OFR2 gives TiRhAg2 in I4/mmm (P = 4.5 GPa) a volume per atom of 15.0 Å³/atom.
r2SCAN+SOC predicts that rutile-type iridium dioxide (uniaxially strained by +1% along [100]) has a volume per atom of 10.7 Å³/atom. Experiment gives unstrained IrO2 (P42/mnm) a volume of 10.68 Å³/atom (diffraction).
DFT-PBEsol gives SrPb3Se4 in Cmmm a volume per atom of 28.9 Å³/atom.
DFT-PBEsol predicts that CuAu-type InCuS2 has a volume per atom of 20.8 Å³/atom. Measurements on InCuS2 (I-42d) find a volume of 21.20 Å³/atom (diffraction).
PET-OMat-S (machine-learned potential) gives NaSbSe2 in R-3m (biaxial ε∥ = +1.5%, (11-20) plane) a volume per atom of 27.0 Å³/atom.
PET-OMat-S (machine-learned potential) gives Pt5In in P-62m (-0.8% biaxial strain in the (0001) plane) a volume per atom of 16.3 Å³/atom.
r2SCAN+SOC gives AgCu2Al in I-4m2 a volume per atom of 13.6 Å³/atom.
PET-OMat-S (machine-learned potential) predicts that ZrWFe2 in P4/mmm has a volume per atom of 14.8 Å³/atom.
WC gives ScGaN2 in R-3m (uniaxially strained by +2% along [0001]) a volume per atom of 10.6 Å³/atom.
hybrid DFT (HSE06) predicts that RhTeS2 in C2/m (biaxial ε∥ = +0.8%, (001) plane) has a volume per atom of 21.2 Å³/atom.
DFT (r2SCAN) gives Ta2NbMo3 in P4/mmm a volume per atom of 16.6 Å³/atom.
MACE-MPA-0 (machine-learned potential) gives Cd3HgZn2Se6 in P1 a volume per atom of 28.0 Å³/atom.
DFT-PBEsol predicts that K3AlP2 in Ibam has a volume per atom of 28.4 Å³/atom. Experimentally, K3AlP2 (P-1) has a volume of 29.67 Å³/atom (diffraction).
r2SCAN+rVV10 gives Hf2V3Mn in R-3m a volume per atom of 15.4 Å³/atom.
hybrid DFT (HSE06) predicts that RbTl2CO3F in P21/m has a volume per atom of 19.9 Å³/atom.
DFT (LDA) gives SnGeSeTe in P21/m (uniaxially strained by -1% along [010]) a volume per atom of 26.4 Å³/atom.
DFT (r2SCAN) gives VPbO2 in R-3m a volume per atom of 14.5 Å³/atom.
DFT (r2SCAN) gives YCo2Ge2 in I4/mmm (biaxial ε∥ = +1.5%, (001) plane) a volume per atom of 15.8 Å³/atom.
rev-vdW-DF2 predicts that Ti2S3Se in Pm has a volume per atom of 19.7 Å³/atom.
DFT-PBEsol gives TaCuAl4 in P4/mmm a volume per atom of 17.6 Å³/atom.
SCAN+rVV10 predicts that Li2InGaTe4 in I-4 has a volume per atom of 31.0 Å³/atom.
OFR2 predicts that MgScPdIn in F-43m has a volume per atom of 18.7 Å³/atom.
r2SCAN+rVV10 gives hafnium ditelluride in P63mc (biaxial ε∥ = -2%, (0001) plane) a volume per atom of 30.4 Å³/atom.
HISS gives BaSiF6 in R-3m a volume per atom of 13.1 Å³/atom. In experiments on it, the volume is 13.08 Å³/atom (diffraction).